Al1 Li1 S2 (P4̄m2, No. 115) was studied in PBEsol, where its volume equals 20 Å³/atom.
MgAl2O4 spinel (Fd-3m) (+2% uniaxial strain along [110]) was studied in rigid-ion Morse (force field), where its volume equals 9 Å³/atom. As measured, unstrained MgAl2O4 (Fd-3m) has a volume of 9.87 Å³/atom (diffraction).
Br3 Cd1 Cl3 Rb1 Sb1 (P1, No. 1) was studied in PET-OMat-S+D3(BJ) (machine-learned potential) (remark: doubtful: it relaxed to a cell whose proportions differ from the given one's by over 8%), where its volume equals 33 Å³/atom.
CsCl-type VRu (+1.5% uniaxial deformation along [111]) was studied in optB88-vdW, where its volume equals 14 Å³/atom. As measured, unstrained VRu (Pm-3m) has a volume of 13.37 Å³/atom (diffraction).
Within PET-MAD-S 1.6 (machine-learned potential), Cu2 S2 Se1 Sn1 (Imm2, No. 44) is found to have a volume of 21 Å³/atom.
Within r2SCAN, Mn4GaAl (Cmmm) (-3.6% biaxial strain in the (001) plane) is found to have a volume of 11 Å³/atom.
Within PBEsol, Cd1 Mg1 S1 Te1 (Pmm2, No. 25) ((001) plane strained biaxially by -3%) is found to have a volume of 28 Å³/atom.
C1 Ge1 Si2 (P4̄m2, No. 115) (-1.5% uniaxial deformation along [100]) was studied in HSE06, where its volume equals 15 Å³/atom.